Computed values

DFT-r2SCAN run on YbCuGe (P63/mmc, hexagonal) finished: formation energy = -0.6 eV per atom
r2SCANh run on ilmenite CdTiO3 (R-3) finished: formation energy = -2.6 eV per atom; vs lab value: formation enthalpy = -2.551 eV/atom (298 K, Barin's thermochemical tables)
DFT-r2SCAN run on EuSiF6 (P42/mcm, tetragonal) finished: formation energy = -3.7 eV per atom
DFT-r2SCAN run on Fe3Pt (R-3m) finished: formation energy = -0.1 eV per atom
DFT-r2SCAN run on LuRuGe (P-62m, hexagonal) finished: formation energy = -0.8 eV per atom
r2SCAN+U run on CrO (C2/m, monoclinic) finished: formation energy = -1.7 eV per atom
DFT-r2SCAN run on EuPdIn2 (Cmcm) finished: formation energy = -0.7 eV per atom
DFT-r2SCAN run on Fe5NiAs6 (C2/m, monoclinic) finished: formation energy = -0.1 eV per atom
DFT-PBE run on Rb2LiCuBr4 (Fddd) finished: formation energy = -1.3 eV per atom
r2SCAN+U run on Li3Fe3MoO8 (R-3m, rhombohedral) finished: formation energy = -1.9 eV per atom
DFT-r2SCAN run on CuCl (P-43m, cubic) finished: formation energy = -0.5 eV per atom; vs lab value: CuCl (zincblende, F-43m): formation enthalpy = -134.7 kJ/mol, or -0.698 eV/atom (298 K)
r2SCAN+U run on Fr2CdNiF6 (P63/mmc, hexagonal) finished: formation energy = -2.6 eV per atom